{"compound": "γ′-GaSe", "method": "PET-OMat-S+D3(BJ) (machine-learned potential)", "mean atomic volume [Å3/atom]": 24.6, "experiment": "GaSe (P63/mmc): volume 24.13 Å³/atom (diffraction)"}
{"compound": "ordered InP0.125As0.875", "space_group": "Amm2", "system": "Ga_In center (site 3 of 5), 1 of 16 replaced", "method": "r2SCAN meta-GGA", "cell parameter a [Å]": 4.285, "b lattice parameter [Å]": 17.12, "cell length c [Å]": 12.10, "average distance from the dopant site to its 4 nearest neighbors [Å]": 2.474, "per-atom volume change ΔV/V0 [%]": -1.384}